Calculated properties

As4Se5 in P21/m / rVV10 / mean electron mass: 0.38 m_e
TiCo2Pt in P4/mmm / mBEEF (remark: doubtful) / net moment: 0.5 μB/atom
bixbyite diindium trioxide in Ia-3, +2.4% biaxial strain in the (001) plane / r²SCAN (remark: without LO-TO splitting) / top optical phonon: 601 cm-1; vs observed: unstrained In2O3 (cubic bixbyite, Ia-3): highest zone-centre phonon 636.2 cm⁻¹ (single crystal, 10 K, Raman spectroscopy)
Zr6WPt in I4/mmm, at 3 GPa / r²SCAN / volume: 20 Å³/atom
LaInSi2 in P-3m1 / PET-MAD-S 1.6 (machine-learned potential) / volume: 24 Å³/atom
TaPt in P4/nmm / LAK / volume: 17 Å³/atom
L12 NiPt3 / r2SCAN+rVV10 (remark: doubtful) / spin polarisation near the Fermi level: -47.44 %
Ba2LaSbO6 in Fm-3m, on the lattice of Ba2YSbO6 / SCAN+rVV10 / calculated band gap: 5.0 eV
BaAgSn in P4/nmm / SOGGA / volume: 30 Å³/atom
TiNbVW in F-43m / r2SCAN+rVV10 / volume: 16 Å³/atom
ordered BaZn2CdAl0.5Ga0.5 in Amm2 / HSE06 / density of states within about 0.2 eV of the Fermi level: 0.379 states/eV per atom
ordered In0.25Ga0.75P0.5Sb0.5 in P3m1 / PET-OMat-S (machine-learned potential) / energy of formation: -0.2 eV/atom
Y2Pt2Ni in Immm / HSE06 / volume: 20 Å³/atom
Rb2LaScS4 in P-3m1, on the lattice of Rb2YScS4 / HISS / calculated band gap: 3.2 eV
Hf2Pd in I4/mmm / r²SCAN (remark: without LO-TO splitting) / top optical phonon: 173 cm-1
calcium fluosilicate in Fm-3m, on the lattice of CaTiF6 / r²SCAN / lowest optical phonon at the zone centre (negative if imaginary): 88.85 cm⁻¹ / mean electronic relative permittivity: 1.716 / long-wavelength refractive index (mean over directions): 1.310 / birefringence (extraordinary less ordinary index): 0.000